According to r²SCAN, SnGeO3 (R-3) has a magnetic moment of 0.00 μB per atom.
According to r²SCAN, CsNbMoO6 (P41) has a magnetic moment of 0.00 μB per atom.
According to r2SCAN+rVV10, MnVTe<sub>2</sub> (P-3m1) has a magnetic moment of 0.00 μB per atom.
According to r²SCAN, Ca<sub>2</sub>MgCd<sub>2</sub> (I4/mmm) has a magnetic moment of 0.00 μB per atom.
At the r²SCAN level, TiPd<sub>3</sub>In<sub>2</sub> (P-3m1) shows a magnetic moment of 0.00 μB per atom.
According to r2SCAN+rVV10, K<sub>2</sub>MgSe<sub>2</sub> (Ibam) has a magnetic moment of 0.00 μB per atom.
At the r²SCAN level, HoCuSnCl<sub>6</sub> (P3) (remark: 4f moments left out) shows a magnetic moment of 0.00 μB per atom.
At the r²SCAN level, La<sub>3</sub>NiN<sub>3</sub> (P4/mmm) shows a magnetic moment of 0.00 μB per atom.
At the HSE06 level, chalcopyrite silver aluminum sulfide shows a magnetic moment of 0.00 μB per atom.
At the r²SCAN level, Li3IrH (P-6m2) shows a magnetic moment of 0.00 μB per atom.
According to r²SCAN, DyInPb2 (P4/mmm) (remark: 4f moments left out) has a magnetic moment of 0.00 μB per atom.
At the r²SCAN level, ZrGa<sub>3</sub> (Pm-3m) shows a magnetic moment of 0.00 μB per atom.
According to r²SCAN, La<sub>3</sub>Mg<sub>2</sub>In (P-3m1) has a magnetic moment of 0.00 μB per atom.
According to r²SCAN, NdAlGe (I4<sub>1</sub>md) (remark: 4f moments left out) has a magnetic moment of 0.00 μB per atom. In experiments on it, the saturation moment per atom is 0.9367 μB (tetragonal LaPtSi type, 1.8 K, high-field magnetisation).
At the PBEsol level, K<sub>2</sub>AuSb (Cmcm) shows a magnetic moment of 0.00 μB per atom.
According to rev-vdW-DF2, TlPb<sub>2</sub>S<sub>2</sub>F (I4/mmm) has a magnetic moment of 0.00 μB per atom.